DFT results

Ag3SbSe3 in R3c, on the lattice of Ag3SbS3
functional: LAK
theoretical band gap: 0.77 eV

chalcopyrite zinc germanium diphosphide in No. 122
functional: LDA
V/N: 19.2 Å3/atom
observed: volume = 20.05 Å³/atom (diffraction)

BaMg in No. 51
functional: PET-OMAD-S (machine-learned potential)
V/N: 39.2 Å3/atom

Zn3S2Se in No. 156
functional: LDA
theoretical band gap: 1.57 eV

platinous sulfide (PtS) in No. 131, biaxially strained by -3% in the (100) plane
functional: r2SCAN
elastic strain energy: 35.83 meV/atom
⟨σ_∥⟩ (tension positive): -10.59 GPa

Sb2S2Te in No. 166, biaxially strained by +1.5% in the (0001) plane
functional: rev-vdW-DF2
elastic strain energy: 2.923 meV/atom
⟨σ_∥⟩ (tension positive): 1.223 GPa

Cr4Ru in I4/m, +2% biaxial strain in the (001) plane
functional: PBEsol
electronic DOS in a window of about ±0.2 eV centered on the Fermi energy: 1.165 states/eV per atom
elastic strain energy: 14.46 meV/atom
⟨σ_∥⟩ (tension positive): 9.665 GPa

ZnAlSiN3 in No. 4
functional: r²SCAN+rVV10
m_e*: 0.33 mₑ